HSE06 hybrid DFT predicts that LiAlSiO4 [Pc] has a V/N of 11.6 Å³ per atom. Measurements on LiAlSiO4 (Pna21) find a volume of 11.54 Å³/atom (diffraction).
DFT (PBE) gives Mn5Fe3As4 [P-42m] a calculated density of 7.57 g/cm³, a decomposition energy (negative if stable) of 26 meV/atom, a cohesive energy per atom of 4.00 eV per atom and a density of states at the Fermi level of 0.53 per eV per atom.
r2SCAN meta-GGA gives Ra2LuNbO6 [P6_3mc] a calculated density of 8.24 g/cm³, a decomposition energy (negative if stable) of 88 meV/atom and a cohesive energy per atom of 6.32 eV per atom.
DFT (PBE) gives KNiTaS3 [Cmcm] an E_form of -1.00 eV per atom.